compound & space group & case & measured & theory & result \\
\hline
tetragonal SrSiN₂ & I4̄2d & on the lattice of SrGeN2 & unstrained SrSiN2 (P21/c): band gap = 4.2 eV (powder, diffuse reflectance) & r2SCAN & computed lowest direct band-gap energy E_dir 3.567 eV \\
monoclinic ZnCd₃Se₃Te & Pm & -2.4% biaxial strain in the (010) plane & - & LC-ωPBE & computed lowest direct band-gap energy E_dir 6.231 eV \\
triclinic Au₂BaSiTe₃Se & P1 & -0.8% uniaxial strain along [100] & - & PBEsol & computed lowest direct band-gap energy E_dir 0.292 eV \\
CdZn7S7Se & P3m1 & - & - & GW (G₀W₀@PBE) & computed lowest direct band-gap energy E_dir 1.771 eV \\
tetragonal Li₂O & P4₂/mnm & -1.5% uniaxial strain along [100] & - & HSE12s & computed lowest direct band-gap energy E_dir 5.508 eV \\
Hg3ZnS3Te & Pm & - & - & HISS & computed lowest direct band-gap energy E_dir 0.954 eV; harmonic mean of the directional hole effective masses 0.236 mₑ \\
orthorhombic SiTe & Cmc2₁ & -3% biaxial strain in the (010) plane & - & GW (G₀W₀@r2SCAN) & computed lowest direct band-gap energy E_dir 1.060 eV \\
tetragonal Al₂SrS₄ & I422 & - & - & GW (G₀W₀@HSE06) & computed lowest direct band-gap energy E_dir 5.720 eV \\
triclinic KCs₃H₄O₄ & P1 & - & - & HSE06 & computed lowest direct band-gap energy E_dir 5.288 eV \\
monoclinic GaAlSe₂ & Cm & on the lattice of AlGaTe2 & - & DD-PBE0 & computed lowest direct band-gap energy E_dir 2.081 eV \\
HfZrGe2O8 & I-4m2 & +0.8% biaxial strain in the (100) plane & - & DD-r2SCANH & computed lowest direct band-gap energy E_dir 7.304 eV \\
wurtzite MgSe & P63mc & +2% biaxial strain in the (0001) plane, other dimensions held & unstrained MgSe (zinc blende, F-43m): band gap = 4.05 eV (300 K) & evGW0@PBEsol & computed lowest direct band-gap energy E_dir 4.094 eV \\